Computed values

BEEF-vdW run on Sn2Pb19S15Se6 [No. 8], far pair finished: theoretical widest gap near the Fermi level = 0.297 eV, theoretical gap between filled and empty levels = 0.297 eV
evGW@r²SCAN run on monoclinic InVO4 [No. 12] finished: theoretical widest gap near the Fermi level = 6.058 eV, theoretical gap between filled and empty levels = 6.058 eV
PBEsol run on Cd2HgS3 [No. 186], Sb atom occupying a Cd lattice site (site 2 of 2), 1 in 12 (remark: doubtful) finished: theoretical widest gap near the Fermi level = 0.567 eV
HSE06+D3 run on orthorhombic SiS2, Te atom occupying a Si lattice site, 1 in 16 finished: theoretical widest gap near the Fermi level = 3.247 eV, theoretical gap between filled and empty levels = 3.247 eV
HSE06 run on KNaPdSe2 [No. 36] finished: theoretical widest gap near the Fermi level = 1.835 eV, theoretical gap between filled and empty levels = 1.835 eV
r2SCAN run on CsCrVCl6 [No. 149] finished: theoretical widest gap near the Fermi level = 1.020 eV, theoretical gap between filled and empty levels = 0.705 eV
HSE06 run on Mg2CdSe2Te [No. 8], Tl atom occupying a Cd lattice site, 1 in 6 finished: theoretical widest gap near the Fermi level = 1.430 eV, theoretical gap between filled and empty levels = 0.000 eV
r²SCAN0 run on TiAuAl [F-43m], Zr substituting for Ti, 1 in 8 finished: theoretical widest gap near the Fermi level = 1.839 eV, theoretical gap between filled and empty levels = 1.839 eV
r2SCAN run on CsBF4 [Pnma], Ra substituting for Cs, 1 in 4 finished: theoretical widest gap near the Fermi level = 6.990 eV, theoretical gap between filled and empty levels = 0.000 eV
r2SCAN run on Cs2MgPb [No. 63] finished: theoretical widest gap near the Fermi level = 0.354 eV, theoretical gap between filled and empty levels = 0.354 eV
PBEsol run on Al6AsSb5 [No. 25] finished: theoretical widest gap near the Fermi level = 0.791 eV, theoretical gap between filled and empty levels = 0.791 eV
PBEsol run on Zn2SnSe4 [No. 82] finished: theoretical widest gap near the Fermi level = 0.737 eV, theoretical gap between filled and empty levels = 0.737 eV
HSE06+SOC run on orthorhombic Ba2SiO4, B atom occupying a Si lattice site, 1 in 4 finished: theoretical widest gap near the Fermi level = 4.137 eV, theoretical gap between filled and empty levels = 1.660 eV, net spin moment of the cell = 1 μB, largest spin moment on one atom = 0.580 μB, largest orbital moment on one atom, in size = 0.004 μB
SOGGA run on cubic CsK2Sb, Se atom occupying a Sb lattice site, 1 in 8 finished: theoretical widest gap near the Fermi level = 0.861 eV, theoretical gap between filled and empty levels = 0.000 eV [observed: undoped CsK2Sb (Fm-3m): band gap 1.0 eV]
M08-HX run on Ca2Ta2O7 [C2/m] finished: theoretical widest gap near the Fermi level = 8.449 eV, theoretical gap between filled and empty levels = 8.449 eV
PBEsol run on chalcopyrite CuBSe2, S atom occupying a Se lattice site, 1 in 16 finished: theoretical widest gap near the Fermi level = 1.340 eV, theoretical gap between filled and empty levels = 1.340 eV
LDA run on Zr3GeO8 [No. 121] finished: theoretical widest gap near the Fermi level = 3.931 eV, theoretical gap between filled and empty levels = 3.931 eV
HSE06 run on InSeS [P21/c], neutral O interstitial, 24-atom cell finished: theoretical widest gap near the Fermi level = 2.136 eV, theoretical gap between filled and empty levels = 2.136 eV
r2SCAN run on Ag2In2SSe3 [No. 5], Zn atom occupying an In lattice site, 1 in 8 finished: theoretical widest gap near the Fermi level = 0.595 eV, theoretical gap between filled and empty levels = 0.000 eV
HSE06 run on CdAlAsSe [No. 160], Ga atom occupying an Al lattice site, 1 in 7 finished: theoretical widest gap near the Fermi level = 1.826 eV, theoretical gap between filled and empty levels = 1.826 eV
ωB97X run on AgC6F5 [No. 63], B atom occupying a C lattice site (site 1 of 4), 4.17% B (remark: doubtful) finished: theoretical widest gap near the Fermi level = 6.027 eV
HSE06 run on PbZr3O7 [No. 11] finished: theoretical widest gap near the Fermi level = 4.248 eV, theoretical gap between filled and empty levels = 4.248 eV
B3LYP run on AgInSSe [No. 24], Al atom occupying an In lattice site, 1 in 8 finished: theoretical widest gap near the Fermi level = 1.573 eV, theoretical gap between filled and empty levels = 1.573 eV
evGW0@PBEsol run on SrCa2N2 [No. 164], P atom occupying a N lattice site, 1 in 12 finished: theoretical widest gap near the Fermi level = 2.362 eV, theoretical gap between filled and empty levels = 2.362 eV
TPSSh run on c-Hf3N4 finished: theoretical widest gap near the Fermi level = 1.663 eV, theoretical gap between filled and empty levels = 1.663 eV [observed: band gap 2.05 eV (soft X-ray absorption and emission spectroscopy)]
HSEsol run on ZnTe2V2O10 [No. 2] finished: theoretical widest gap near the Fermi level = 3.054 eV, theoretical gap between filled and empty levels = 3.054 eV
HSE06+D3(BJ) run on kawazulite (Bi2Te2Se), Br atom occupying a Te lattice site, 1 in 14 finished: theoretical widest gap near the Fermi level = 0.429 eV, theoretical gap between filled and empty levels = 0.000 eV [observed: undoped Bi2Te2Se (R-3m): band gap 0.3 eV]
DD-RSH-CAM run on LN-type ZnSnO3, Si atom occupying an O lattice site, 1 in 24 finished: theoretical widest gap near the Fermi level = 2.024 eV, theoretical gap between filled and empty levels = 1.866 eV [observed: undoped ZnSnO3 (R3c): band gap 3.4 eV]
optB88-vdW run on Zr3Pt4Sb4 [No. 121], neutral Zr on the Sb site (4-fold site), 33-atom cell finished: theoretical widest gap near the Fermi level = 0.503 eV, theoretical gap between filled and empty levels = 0.000 eV
r²SCAN0 run on HfVBr6 [P-31m] finished: theoretical widest gap near the Fermi level = 3.495 eV, theoretical gap between filled and empty levels = 3.495 eV, largest spin moment on one atom = 2.625 μB
HSE06 run on SbTaO4 [No. 52], W atom occupying a Ta lattice site, 1 in 8 finished: theoretical widest gap near the Fermi level = 2.130 eV, theoretical gap between filled and empty levels = 1.165 eV, net spin moment of the cell = 1 μB, largest spin moment on one atom = 0.466 μB [observed: undoped SbTaO4 (phase not stated): band gap 3.7 eV (powder)]
rVV10 run on CuAsF5 [No. 15], Cl atom occupying a F lattice site (next to 1 As), 1 in 20 (remark: not the ground state) finished: theoretical widest gap near the Fermi level = 2.446 eV, theoretical gap between filled and empty levels = 0.591 eV